- Au$_{6}$VZn [P4/mmm, No. 123]: WC total magnetic moment per atom 0.00 μ_B/atom
- Ti2Ag3Al3 [Pmmm]: PBEsol+DMFT largest long-lived d-shell local moment in the paramagnetic state 0.351 μB, highest instantaneous on-site magnetic moment of the d electrons 1.731 μB, mass enhancement factor 1.246
- Na$_{2}$Sb$_{2}$Th [P$\bar{3}$m1, No. 164], +2.25% shear strain between [1-100] and [11-20]: SevenNet-0 (machine-learned potential) total energy per atom referenced to zero strain 0.645 meV per atom, σ$_{shear}$ 0.287 GPa
- Fe$_{3}$Mn$_{3}$NiPd [Cmcm, No. 63], at 1.5 GPa: SevenNet-0 (machine-learned potential) atomic volume 12.5 A^3/atom
- Cs$_{6}$OSe$_{2}$ [P$\bar{3}$m1, No. 164]: mBEEF calculated smallest direct gap 2.398 eV
- AlB2-type B$_{2}$Zr, -2% uniaxial strain along [1-100]: HSE06 hybrid DFT atomic volume 10.0 A^3/atom; vs lab value: unstrained B2Zr (P6/mmm): volume = 10.18 Å³/atom (diffraction)
- Zn5HgSe3Te3 [P3m1]: SevenNet-l3i5 (machine-learned potential) lowest ω$_{opt}$(Γ) (< 0 if imaginary) 20.36 1/cm
- A15 V3Ge [Pm-3n]: vdW-DF3-opt1 electronic density of states near the Fermi level (within about 0.2 eV) 1.571 states/eV per atom
- Cd$_{4}$S$_{3}$Se [Pm, No. 6], +1.5% shear strain between [100] and [001]: r2SCAN meta-GGA m$_{e}$* 0.14 mₑ
- Al$_{2}$Ba$_{3}$O$_{9}$Sc [P$\bar{3}$m1, No. 164]: CHGNet 0.3.0 (machine-learned potential) elastic stiffness constant C$_{44}$ 29.32 GPa, Voigt-Reuss-Hill Poisson ratio ν$_{VRH}$ 0.372, polycrystalline longitudinal elastic wave velocity v$_{l}$ 5.368 km/s, polycrystalline transverse sound velocity 2.426 km/s, elastic-constant Debye temperature T$_{D}$ 343.2 K
- HgTe [P3$_{2}$21, No. 154]: rev-vdW-DF2 atomic volume 31.3 A^3/atom; vs lab value: HgTe (F-43m): volume = 33.70 Å³/atom (diffraction)
- C$_{11}$H$_{15}$AgCl$_{2}$N$_{2}$O$_{2}$ [P1, No. 1]: r²SCAN+D3(BJ)-ATM m$_{h}$* (harmonic average over directions) 3.594 mₑ